First-principles data

Crystal & Symmetry & System & Functional & Result & measured \\
\hline
ordered In₀.₅Ga₀.₅AlO₃ & R-3, No. 148 & uniaxial strain ∥ [0001]: +1%, transverse dimensions constant & r2SCAN meta-GGA & energy relative to the unstrained cell 0.971 meV/atom; uniaxial stress, positive in tension 2.937 GPa & - \\
Ag₂PbSnCl₆ & R3, No. 146 & - & DFT-LDA & elastic constant C44 5.72 GPa; highest zone-centre vibration of the computed cell 228.8 cm⁻¹; Poisson's ratio (Hill average) 0.428; longitudinal speed of sound in a polycrystal 2.660 km/s; transverse speed of sound in a polycrystal 0.946 km/s; elastic Debye temperature 109.4 K & - \\
Mg₃N₂ & R-3c, No. 167 & at p = 8 GPa & vdW-DF-cx & calculated band gap 1.63 eV & Mg3N2 (Ia-3) at ambient pressure: band gap = 2.8 eV \\
VZrTa₂Ge₂ & I4mm, No. 107 & - & r2SCAN meta-GGA & density of states within about 0.2 eV of the Fermi level 0.441 states/eV per atom & - \\